formula, symmetry, case, lab value, method, remark, result
SC16 aluminum arsenide, -, -, AlAs (F-43m): formation enthalpy = -29 kcal/mol, PET-OMAD-S+D3(BJ) (machine-learned potential), -, formation energy -0.26 eV per atom
K4HClBr2, "P2/m, monoclinic", (001)-plane biaxial strain: +2.25%, -, PBEsol+D3, -, calculated E_g 3.77 eV
RuTaAs, "F-43m, cubic", -, -, PET-OMAD-S (machine-learned potential), without LO-TO splitting, highest phonon wavenumber at q = 0 (without LO–TO splitting) 222 cm^-1
SnMgAsP, "I212121, orthorhombic", -, -, PBEsol, -, electron effective mass m* 0.09 mₑ
ordered V2Se0.25S0.75, "I4mm, tetragonal", -, -, r²SCAN+D3(BJ), -, calculated E_g 0.00 eV
YBaF5, "P4/mmm, tetragonal", (001)-plane biaxial strain: -2.25%, -, r²SCAN+D3(BJ), without LO-TO splitting, highest phonon wavenumber at q = 0 (without LO–TO splitting) 442 cm^-1
Cu2ThSr2S5, "C2/m, monoclinic", -, -, PBEsol, -, polycrystalline shear wave velocity 2.305 km s⁻¹; θ_D from the mean sound velocity 275.0 K
InLaC, "P4/nmm, tetragonal", -, -, rMS-RPBEl, -, formation energy 0.32 eV per atom
BiAg3, "Pmmn, orthorhombic", constrained to the Ag3Sb lattice, -, MACE-MPA-0 (machine-learned potential), -, minimum optical phonon frequency ω_min at the Γ point (imaginary modes negative) 43.34 cm^-1
CrTi4, "I4/m, tetragonal", (001)-plane biaxial strain: +1.5%, -, PBEsol, -, strain component in the direction normal to (001) -1.054 %
Al4NPAs2, "Pm, monoclinic", -, -, r2SCAN, -, ρ 3.391 g/cm³; mean nearest-neighbour distance 2.165 angstrom; cell parameter a 6.107 angstrom; b 3.732 angstrom; cell parameter along the c axis 6.504 angstrom; β (conventional cell) 90.34 degrees
BC8 silicon, -, +1.5% strain applied along the [001] axis, unstrained Si (Ia-3): volume = 18.26 Å³/atom (diffraction), r²SCANh, -, atomic volume 18.4 Å^3/atom
Al3P2As, "I-4m2, tetragonal", (110)-plane biaxial strain: +0.5%, -, PBEsol, doubtful, lattice thermal conductivity in the c direction at room temperature 30.38 W m⁻¹ K⁻¹
SrH2PbO2BrCl, "Cm, monoclinic", "uniaxial ε_[100] = +3%, ε_⊥ = 0", -, r2SCAN, -, minimum optical phonon frequency ω_min at the Γ point (imaginary modes negative) 45.52 cm^-1; mean high-frequency relative permittivity 3.465; polarization-averaged long-wavelength refractive index 1.861
HfAgIn, P63/mmc, -, -, r2SCAN, -, ρλ along the c-axis 5.401 10⁻¹⁶ Ω m²
Mg4CsPAs2, "P4/mmm, tetragonal", (100)-plane biaxial strain: -1%, -, LDA, -, atomic volume 24.3 Å^3/atom